Computed values

Zr2ZnAs in P2_1/m, (20-1) surface plane by r²SCAN -> vacuum work function 4.0 eV
SrInF5 in C2/c by DD-r2SCANH with spin-orbit coupling -> theoretical band-gap energy 9.9 eV
MnGaAl in Amm2 by r²SCAN -> volume per atom 16 Å3/atom
wolframite-type MnWO4 by r2SCAN+U+rVV10 -> magnetization M 0.0 μB/atom
Dy5BS4 in I4/m by the Hubbard-I limit (on PBEsol, with multiplets scaled to measurement) -> valency of the f-element ion within the Hubbard-I approximation 3, Hubbard-I excitation energy for fⁿ → fⁿ⁺¹ + valence-band hole 2.6 eV
chalcopyrite LiInSe2 by HSE06 -> elastic modulus E at the HSE06 level 40 GPa, shear modulus calculated with the HSE06 hybrid functional 15 GPa, K0 33.5 GPa
Cs2PdH6 in Fm-3m by r²SCAN -> formation energy -0.3 eV per atom
MgCo2Si in P4/mmm by r²SCAN -> formation energy -0.2 eV per atom
hexagonal Ge2Sb2Te5 in P-3m1 by G0W0@HSE06 with spin-orbit coupling -> E_inv (G0W0, negative for inverted bands) -0.64 eV, energy margin of the topological classification (G0W0) 0.64 eV
Na3ScF6 in P21/c by HSE06 -> theoretical minimum direct band gap 9.48 eV
AuCrO4 in P-1 by r2SCAN+U -> theoretical density 7.56 g cm⁻³, energy relative to competing phases 143 meV atom⁻¹
ThB2C2 in P4/mbm by r²SCAN -> magnetization M 0.0 μB/atom
Y3AlO6 in Cmc2_1 by HSE06 -> theoretical minimum direct band gap 6.22 eV, bandgap calculated with spin–orbit coupling (SOC) 6.07 eV
Ni4AlGe3 in Cm by r²SCAN -> magnetization M 0.0 μB/atom
Mg3BiSb in P3m1 by r²SCAN -> incompressibility 43 GPa
sarcopside-type Ni3(PO4)2, (100) surface plane by r2SCAN+U -> ionization potential (IP) 8.1 eV
Cd2Sn2Sb3N in C2, (100) surface plane by r²SCAN -> vacuum work function 4.8 eV
NaPd5Si2 in Immm, (100) surface plane by r²SCAN -> vacuum work function 4.3 eV
FeAlCrO4 in Imma by spin-polarised G0W0@HSE06 (with r2SCAN+U's spin-orbit coupling added) -> splitting between majority- and minority-spin CBMs (HSE06-based G0W0, SOC included) 0.25 eV, fundamental gap from one-shot GW on top of HSE06 including spin–orbit effects 3.63 eV, E(lowest empty d) − E_CBM (G₀W₀/HSE06 + SOC) 0.00 eV
Ba4Nd2Cu6O13 in Pmmm by r²SCAN -> modulus of rigidity (G) 55 GPa, Young's modulus E 141 GPa
CaLa2Te4 in I-42d by r2SCAN+rVV10 -> volume per atom 32 Å3/atom
ZrSn4Se6 in C2/m, spin-restricted by r2SCAN+rVV10 -> volume per atom 30 Å3/atom
HfSbTe in Immm by r2SCAN+rVV10 -> volume per atom 25 Å3/atom
Co(NO3)2·2H2O in P2_1/c by r2SCAN+U+rVV10 -> theoretical density 2.60 g cm⁻³, energy relative to competing phases -17 meV atom⁻¹
TlSr2CaCu2O7 in P4/mmm, (110) surface by r²SCAN -> vacuum work function 5.3 eV
ordered V3Sn0.5Si0.5 in Pm-3 by r²SCAN -> modulus of rigidity (G) 72 GPa, Young's modulus E 191 GPa
Na3PaF8 in I4/mmm by HSE06 -> theoretical band-gap energy 6.6 eV
LiSr2GaAs2F2 in P-4m2, (113) surface by r²SCAN (remark: may be polar) -> surface energy per unit area 0.8 J/m^2
KAsO2 in Cc by r²SCAN -> volume per atom 18 Å3/atom; vs observed: KAsO2 (Pbcm): volume 18.03 Å³/atom (diffraction)
Fe3Co4Si in I4/mmm by r2SCAN+DMFT at 600 K with a fixed double counting -> DMFT magnetic-ion character of the band-edge states (lesser of the two edge values, 0 if there is no gap or a broad band defines it) 0.00 %
CaAl2Ge2O8 in P-3, (0001) surface by r²SCAN -> ionization potential (IP) 5.7 eV
Hf2ZnB2 in Cmmm by r²SCAN -> magnetization M 0.0 μB/atom